Calculated properties

## Li2TaNbO6 [R3], molybdenum-for-niobium substitution, 1-in-4 replacement
DFT-HSE06 results
calculated largest energy gap near the Fermi level: 3.136 eV
calculated ε(lowest unoccupied) − ε(highest occupied): 0.000 eV
total magnetization of the cell: 1 μ_B
maximum local spin moment: 0.497 μ_B

## NbSnTe4 [P2/m], bismuth-for-tin substitution, 1-in-4 replacement
MACE-MPA-0 (machine-learned potential) results
remark: doubtful: it includes the strain energy of another functional's geometry
substitution energy: 0.1 eV

## W3MoGe3Si5 [Cm]
DFT-PBEsol results
D(E) averaged from about 0.4 eV below to about 0.4 eV above EF: 0.184 states/eV per atom

## Ga2NP [P3m1], (11-20) surface, 3.5 Å film
DFT-PBEsol results
surface energy σ: 0.4 J/m²

## ZrO2 [P42/nmc], (100) surface, 3.6 Å film
DFT-PBEsol results
VBM depth below vacuum: 6.1 eV

## Bi3SbS3Te3 [Pm], isolated sheet, 2-layer
PBE+D3(BJ) results
calculated band gap Eg: 0.5 eV

## TaNb2N3 [R32]
r2SCAN+D3(BJ)-ATM+SOC results
ΔH_mix relative to TaN (P-6m2) and NbN (P-6m2): -0.830 meV per atom

## SnGe2S3Se3 [P31m], isolated sheet, 2-layer
PET-MAD-S 1.6+D3(BJ) (machine-learned potential) results
cleavage energy Ecl: 0.3 J/m²

## W2MoCrN4 [P-3m1], phosphorus-for-nitrogen substitution (next to 3 Cr and 3 W), 1-in-16 replacement
DFT-PBEsol results
remark: doubtful
D(E) averaged from about 0.4 eV below to about 0.4 eV above EF: 0.478 states/eV per atom
spin polarization near EF: 4.12 %
total magnetization of the cell: 0.695 μ_B
maximum local spin moment: 2.074 μ_B

## brookite (TiO2), (010)-oriented surface, 9.2 Å thick
DFT-PBEsol results
⟨dNN⟩: 1.842 Å
film thickness t from the outermost nuclear positions: 8.786 Å
shortest interatomic contact: 1.779 Å

## SrCu2O2 [I41/amd], nitrogen-for-oxygen substitution, 25% N doping
DFT-PBE results
total magnetization of the cell: 0.948 μ_B
maximum local spin moment: 0.241 μ_B

## PdNiIn3 [P3m1], (11-20)-oriented surface, 6.7 Å thick
DFT-PBEsol results
⟨dNN⟩: 2.646 Å
film thickness t from the outermost nuclear positions: 4.710 Å
shortest interatomic contact: 2.537 Å

## InP, (110)-oriented surface, 8.4 Å thick
DFT-PBE results
E_vac − E_CBM: 4.0 eV
lab value: electron affinity = 4.4 eV ((110) face, derived from the photoelectric threshold)

## LiAg2Ge [Fm-3m]
DFT-PBEsol results
D(E) averaged from about 0.2 eV below to about 0.2 eV above EF: 0.254 states/eV per atom
average band velocity magnitude at EF: 9.823 10⁵ m/s

## ZrTiCSe [R3m], neutral zirconium self-interstitial, 28-atom supercell, elemental reference states
DFT-PBEsol results
formation energy E_f: 6.2 eV

## WMoSi4 [Cmmm], (010)-oriented surface, 15.6 Å thick
DFT (LDA) results
remark: doubtful: it includes the strain energy of another functional's geometry
surface energy σ: 2.8 J/m²

## GaAl3B2N6 [Cm], neutral Ga-on-B antisite (site 1 of 2), 36-atom cell
HSE06@PBE results
calculated largest energy gap near the Fermi level: 5.270 eV
calculated ε(lowest unoccupied) − ε(highest occupied): 5.270 eV

## LiPF6 [R-3], niobium-for-phosphorus substitution, 1-in-4 replacement
HSE06@PBE results
calculated largest energy gap near the Fermi level: 7.650 eV
calculated ε(lowest unoccupied) − ε(highest occupied): 7.650 eV

## TiPtSe2Te2 [P-3m1], bismuth-for-platinum substitution, 1-in-4 replacement
DFT-PBEsol results
remark: doubtful: it includes the strain energy of another functional's geometry
substitution energy: 2.2 eV

## BaFe2S3 [Cmcm], (110)-oriented surface, 13.5 Å thick
DFT-PBE results
remark: doubtful
D(E) averaged from about 0.2 eV below to about 0.2 eV above EF: 0.663 states/eV per atom

## GaAl3O6 [Cm], neutral Al vacancy (site 3 of 3), 30-atom cell
rSCAN results
total magnetization of the cell: 3 μ_B
maximum local spin moment: 0.582 μ_B

## Ga5AlN6 [P31m], carbon-for-nitrogen substitution (site 1 of 3), 5.56% C doping
DFT-PBEsol results
unit-cell edge length a: 5.490 Å
cell length c: 5.185 Å
mean dopant-site bond length (CN = 4): 1.956 Å
relative change in volume per atom: 0.639 %

## GeSi5N8 [R-3m], O substituting for N (next to 4 Si), 1 in 16
r2SCAN+D3(BJ) results
calculated largest energy gap near the Fermi level: 2.693 eV
calculated ε(lowest unoccupied) − ε(highest occupied): 0.000 eV

## GaSb [I-4m2], (100)-oriented surface, 11.1 Å thick
RPBE+D3 results
remark: doubtful: it includes the strain energy of another functional's geometry
surface energy σ: 0.5 J/m²